Computed values

Compound  Space group  Case  Method  Remark  Highest zone-center phonon [cm-1]  expt.
SbVC₂  -  nanosheet, -1.2% biaxial strain in its plane  PET-MAD-S 1.6 (machine-learned potential)  without LO-TO splitting  740  -
GaZnLa  P6̄m2  -  SevenNet-0 (machine-learned potential)  without LO-TO splitting  147  -
SnIn  P6₃/mmc  +1% biaxial strain in the (11-20) plane, other dimensions held  PBE+D3(BJ)  without LO-TO splitting  119  -
Ge₉Si  I4̄m2  -  PBE  without LO-TO splitting  373  -
Co₈Nb₃Ta  R3m  -  SevenNet-l3i5 (machine-learned potential)  without LO-TO splitting  330  -
Cd₂Mg₂TeSe₃  R3m  -  PET-OMat-S (machine-learned potential)  without LO-TO splitting  304  -
tetragonal germanium(IV) oxide  -  -  PBEsol  without LO-TO splitting  817  highest zone-centre phonon = 873 cm⁻¹ (rutile-type, 300 K, micro-Raman spectroscopy)
GaAlN2  P3m1  +1.5% uniaxial strain along [1-100], other dimensions held  PET-OMat-S+D3(BJ) (machine-learned potential)  without LO-TO splitting  695  -
GeBi2S2Te2  I-4m2  -  PET-OMat-S (machine-learned potential)  without LO-TO splitting  224  -
Sr₂NaAsCl₂  P6̄m2  -  MACE-MPA-0 (machine-learned potential)  without LO-TO splitting  203  -
yttrium monoaluminate  R3̄c  +3.38% shear strain between [0001] and [1-100]  PBEsol  without LO-TO splitting  765  -
β-ZnNi  Pm3̄m  -3.6% uniaxial strain along [001]  r2SCAN  without LO-TO splitting  252  -
NiAgPBr  R3m  -  PET-OMat-S (machine-learned potential)  without LO-TO splitting  381  -
Hg2STe  P3m1  +1% uniaxial strain along [0001]  Stillinger-Weber (force field)  without LO-TO splitting  328  -
HfSSe  C2/m  -  PBE+D3(BJ)  without LO-TO splitting  310  -
ScInN2  P4/mmm  -0.75% uniaxial strain along [001]  PET-OMat-S+D3(BJ) (machine-learned potential)  without LO-TO splitting  536  -
wurtzite cadmium(II) selenide  P6₃mc  +1.6% biaxial strain in the (0001) plane, other dimensions held  bond-order (force field)  without LO-TO splitting  218  -
CoRh  P6̄m2  +2.4% biaxial strain in the (10-10) plane  PBEsol  without LO-TO splitting  243  -
ZrHfO4  P-4m2  +3.6% uniaxial strain along [110]  PBE  without LO-TO splitting  615  -
niobium monophosphide  I4₁md  -3% biaxial strain in the (110) plane  r2SCAN  without LO-TO splitting  413  unstrained NbP (non-centrosymmetric body-centred tetragonal (NbAs type), I41md): highest zone-centre phonon = 389.2 cm⁻¹ (single crystal, 300 K, polarized micro-Raman)
V2IrNiSi2  R3m  -  PET-OMat-S (machine-learned potential)  without LO-TO splitting  355  -
argentic oxide  P4₂/mmc  +0.75% biaxial strain in the (001) plane  LDA  without LO-TO splitting  509  -
MoNbN₂  P6̄m2  at 5 GPa  MACE-MPA-0 (machine-learned potential)  without LO-TO splitting  566  -
HfSi  Cmmm  -  PBE  without LO-TO splitting  308  -